Computed values

| compound | space group | functional | remark | theoretical band gap [eV] | lab value |
|---|---|---|---|---|---|
| KH2PO3S | Cm | HSE06 | - | 6.00 | - |
| Sr9Ag2Zn4O14 | C2/m | HSE06 | - | 3.52 | - |
| orthorhombic NbCoB₂ | #62 | r²SCAN | - | 0.00 | - |
| monoclinic Rb₂Sr₃I₈ | #12 | HSE06 | - | 4.96 | - |
| monoclinic Na₃AlF₆ | #14 | r2SCAN+rVV10 | - | 8.08 | - |
| trigonal CdAs₂O₆ | #162 | HSE06 | - | 4.20 | - |
| monoclinic Li₅SbO₅ | #12 | HSE06 | - | 4.96 | - |
| AlB2-type ScB₂ | #191 | r²SCAN | - | 0.00 | band gap = 0 eV (a metal, no gap) |
| zinc-blende ZnS | #216 | HSE06 | - | 3.38 | band gap = 3.68 eV (cubic, 298 K) |
| rhombohedral RbScO₂ | #166 | r²SCAN | - | 3.84 | - |
| monoclinic Cd₂ZnTe₃ | #9 | HSE06 | - | 1.76 | - |
| In2Se2S | R3m | r²SCAN | - | 1.21 | - |
| α-Sr₂VO₄ | #139 | r2SCAN+U | - | 0.84 | Sr2VO4 (I4/mmm): band gap = 0.2 eV (film, optical conductivity) |
| tetragonal Cs₂(N₃)Cl | #127 | HSE06 | - | 5.17 | - |
| monoclinic In₅As₃S₃ | #8 | r2SCAN+rVV10 | - | 1.12 | - |
| cubic PbSn₃Te₄ | #221 | HSE06 | without spin-orbit coupling | 0.21 | - |